Computed values

Experimentally, Ni (Fm-3m) has a C11 of 250 GPa (single crystal, 298 K, demagnetised), a C12 of 147.3 GPa (fcc), a C44 of 124.7 GPa (cubic, single crystal, 298 K), a Poisson's ratio of 0.3 (fcc), a longitudinal speed of sound of 5.63 km/s (polycrystal, 293 K) and a transverse speed of sound of 3000 m/s (298 K).
Task: estimate the LDA result for nickel (Ni).
Answer: elastic constant C11 355.2 GPa, elastic constant C12 211.7 GPa, elastic constant C44 157.7 GPa, Poisson's ratio (Voigt–Reuss–Hill average) 0.307, v_L (polycrystal) 6.534 km s⁻¹ and transverse sound velocity v_t of the polycrystalline aggregate 3.448 km s⁻¹

Task: estimate the MACE-MPA-0 (machine-learned potential) result for Pb2SbPO6 (space group Fm-3m, #225).
Answer: elastic constant C11 197.8 GPa, elastic constant C12 114.7 GPa and elastic constant C44 -66.05 GPa

Q: What does MACE-MPA-0 (machine-learned potential) give for ordered Ir2Si0.5Ge0.5 (space group P-6m2, #187)?
A: The elastic constant C11 is 351.9 GPa, the elastic constant C12 is 447.8 GPa, the elastic constant C13 is 235.7 GPa, the elastic constant C33 is 391.8 GPa and the elastic constant C44 is 54.33 GPa.

Q: What does PBEsol give for aluminium (Al) (space group Im-3m, #229) (remark: doubtful: the cell is unstable against strain in DFT)?
A: The elastic constant C11 is 49.53 GPa, the elastic constant C12 is 85.22 GPa and the elastic constant C44 is 44.23 GPa.

Q: What does PET-OMat-S (machine-learned potential) give for AuCrTe2 (space group P-3m1)?
A: The elastic constant C11 is 86.66 GPa, the elastic constant C12 is 55.35 GPa, the elastic constant C13 is 51.17 GPa, the elastic constant C33 is 82.64 GPa and the elastic constant C44 is 2.34 GPa.

Task: estimate the r2SCAN result for MgTiO3 (space group R3m) (remark: doubtful: the cell is unstable against strain in DFT).
Answer: elastic constant C11 208.7 GPa, elastic constant C12 136.8 GPa, elastic constant C13 53.90 GPa, elastic constant C33 206.3 GPa and elastic constant C44 -371.1 GPa

Q: What does SevenNet-l3i5 (machine-learned potential) give for MgBi2 (space group P6/mmm) (on the lattice of AgBi2)?
A: The elastic constant C11 is 32.69 GPa, the elastic constant C12 is 91.38 GPa, the elastic constant C13 is 27.96 GPa, the elastic constant C33 is 82.92 GPa and the elastic constant C44 is -5.48 GPa.

Task: estimate the MACE-MPA-0 (machine-learned potential) result for PbGeO2Te (space group I4mm).
Answer: elastic constant C11 49.92 GPa, elastic constant C12 91.92 GPa, elastic constant C13 17.27 GPa, elastic constant C33 74.30 GPa and elastic constant C44 11.59 GPa

Experiment gives Pt (Fm-3m) a C11 of 346.7 GPa (cubic, single crystal), a C12 of 251 GPa (cubic, single crystal, 298 K) and a C44 of 77 GPa (fcc).
Task: estimate the GFN1-xTB (tight binding) result for Pt (space group Fm-3m).
Answer: elastic constant C11 198.0 GPa, elastic constant C12 188.0 GPa and elastic constant C44 -15.83 GPa

Task: estimate the MACE-MPA-0 (machine-learned potential) result for Pd4GeGa (space group P-6m2, #187).
Answer: elastic constant C11 179.5 GPa, elastic constant C12 196.8 GPa, elastic constant C13 101.2 GPa, elastic constant C33 197.4 GPa and elastic constant C44 23.33 GPa

Task: estimate the SevenNet-0 (machine-learned potential) result for rutile VO2 (space group P42/mnm).
Answer: elastic constant C11 156.0 GPa, elastic constant C12 90.90 GPa, elastic constant C13 175.9 GPa, elastic constant C33 303.0 GPa and elastic constant C44 -1.99 GPa

Task: estimate the LDA result for Ru (space group Im-3m) (remark: doubtful: the cell is unstable against strain in DFT).
Answer: elastic constant C11 63.55 GPa, elastic constant C12 464.6 GPa and elastic constant C44 204.2 GPa

Task: estimate the PBE result for Ba2LaTaO6 (space group R-3, #148) (remark: doubtful: the cell is unstable against strain in DFT).
Answer: elastic constant C11 155.4 GPa, elastic constant C12 149.5 GPa, elastic constant C13 85.58 GPa, elastic constant C33 171.5 GPa and elastic constant C44 -22.23 GPa

Q: What does MACE-MPA-0 (machine-learned potential) give for MnCoPb (space group F-43m, #216)?
A: The elastic constant C11 is 52.70 GPa, the elastic constant C12 is 76.54 GPa and the elastic constant C44 is -5.61 GPa.

Task: estimate the PET-OMat-S (machine-learned potential) result for In2AlN2Sb (space group P3m1, #156).
Answer: elastic constant C11 140.2 GPa, elastic constant C12 69.96 GPa, elastic constant C13 19.97 GPa, elastic constant C33 99.72 GPa and elastic constant C44 -4.34 GPa

Task: estimate the PET-OMat-S (machine-learned potential) result for W3CrN4 (space group P3m1, #156).
Answer: elastic constant C11 315.6 GPa, elastic constant C12 198.5 GPa, elastic constant C13 232.8 GPa, elastic constant C33 486.4 GPa and elastic constant C44 -10.95 GPa

Q: What does MACE-MPA-0 (machine-learned potential) give for tetragonal zirconium oxide?
A: The elastic constant C11 is 310.0 GPa, the elastic constant C12 is 219.0 GPa, the elastic constant C13 is 64.03 GPa, the elastic constant C33 is 276.1 GPa and the elastic constant C44 is -3.73 GPa.

Task: estimate the PET-MAD-S 1.6 (machine-learned potential) result for Cs2S (space group P63/mmc) (on the lattice of Cs2Se).
Answer: elastic constant C11 18.69 GPa, elastic constant C12 22.85 GPa, elastic constant C13 4.67 GPa, elastic constant C33 18.52 GPa and elastic constant C44 8.86 GPa

Task: estimate the PET-OMAD-S (machine-learned potential) result for ZrSi4Ge5 (space group I-4m2, #119).
Answer: elastic constant C11 116.4 GPa, elastic constant C12 33.22 GPa, elastic constant C13 61.60 GPa, elastic constant C33 121.3 GPa and elastic constant C44 -6.83 GPa

Q: What does MACE-MPA-0 (machine-learned potential) give for B2 PdTi?
A: The elastic constant C11 is 93.58 GPa, the elastic constant C12 is 137.7 GPa and the elastic constant C44 is 45.04 GPa.

Experiment gives SnO2 (P42/mnm) a C11 of 261.7 GPa (single crystal), a C12 of 177 GPa (single crystal, ultrasonic pulse superposition), a C13 of 155.5 GPa (cassiterite (rutile structure), 298 K), a C33 of 449.6 GPa (single crystal) and a C44 of 103.7 GPa (single crystal).
Task: estimate the PET-OMAD-S+D3(BJ) (machine-learned potential) result for rutile stannic oxide.
Answer: elastic constant C11 154.2 GPa, elastic constant C12 241.6 GPa, elastic constant C13 143.4 GPa, elastic constant C33 399.0 GPa and elastic constant C44 89.12 GPa

Task: estimate the PBEsol result for zinc(II) oxide (ZnO) (space group R-3m, #166) (in the unit cell of NiO) (remark: doubtful).
Answer: elastic constant C11 422.2 GPa and elastic constant C12 234.8 GPa

Task: estimate the PBEsol result for Li4OS (space group P-43m, #215) (remark: doubtful: the cell is unstable against strain in DFT).
Answer: elastic constant C11 31.88 GPa, elastic constant C12 34.33 GPa and elastic constant C44 -1817 GPa

Task: estimate the SevenNet-0 (machine-learned potential) result for Ru2NbN3 (space group P-3m1, #164) (remark: doubtful: it relaxed to a cell whose proportions differ from the given one's by over 8%).
Answer: elastic constant C11 499.2 GPa, elastic constant C12 469.1 GPa, elastic constant C13 233.3 GPa, elastic constant C33 331.1 GPa and elastic constant C44 -39.39 GPa

Q: What does PBEsol give for Cd3SiO (space group Pm-3m, #221)?
A: The elastic constant C11 is 108.3 GPa, the elastic constant C12 is 67.58 GPa and the elastic constant C44 is -6.87 GPa.

Task: estimate the PET-OMat-S (machine-learned potential) result for Pb6GaBi (space group R-3m, #166).
Answer: elastic constant C11 43.91 GPa, elastic constant C12 31.98 GPa, elastic constant C13 30.65 GPa, elastic constant C33 33.82 GPa and elastic constant C44 3.58 GPa

Task: estimate the SevenNet-0 (machine-learned potential) result for calcium titanium sulfide (CaTiS3) (space group P4mm, #99).
Answer: elastic constant C11 56.87 GPa, elastic constant C12 29.77 GPa, elastic constant C13 23.37 GPa, elastic constant C33 56.23 GPa and elastic constant C44 -96.43 GPa

Task: estimate the SevenNet-0 (machine-learned potential) result for MgGeSi2N4 (space group I-4, #82) (remark: doubtful: it relaxed to a cell whose proportions differ from the given one's by over 8%).
Answer: elastic constant C11 228.0 GPa, elastic constant C12 124.7 GPa, elastic constant C13 131.6 GPa, elastic constant C33 200.9 GPa and elastic constant C44 -27.59 GPa

Q: What does LDA give for Ti (space group Im-3m) (remark: doubtful: the cell is unstable against strain in DFT)?
A: The elastic constant C11 is 110.9 GPa, the elastic constant C12 is 126.7 GPa and the elastic constant C44 is 33.89 GPa.

Task: estimate the PBEsol result for ZrSi3C4 (space group R3m) (remark: doubtful: the cell is unstable against strain in DFT).
Answer: elastic constant C11 319.9 GPa, elastic constant C12 153.6 GPa, elastic constant C13 78.63 GPa, elastic constant C33 454.1 GPa and elastic constant C44 -341.6 GPa

When InSb (F-43m) is measured, the C11 is 67.2 GPa (single crystal, 298 K, adiabatic), the C12 is 36.7 GPa (zincblende, 298 K) and the C44 is 30.2 GPa (cubic ZnS structure).
Q: What does CHGNet 0.3.0+D3(BJ) (machine-learned potential) give for indium(III) antimonide (InSb)?
A: The elastic constant C11 is 50.64 GPa, the elastic constant C12 is 52.13 GPa and the elastic constant C44 is -6.12 GPa.

Q: What does PBE give for SbGaP2 (space group P3m1) (remark: doubtful: the cell is unstable against strain in DFT)?
A: The elastic constant C11 is 103.1 GPa, the elastic constant C12 is 31.04 GPa, the elastic constant C13 is 8.81 GPa, the elastic constant C33 is 19.80 GPa and the elastic constant C44 is -7.01 GPa.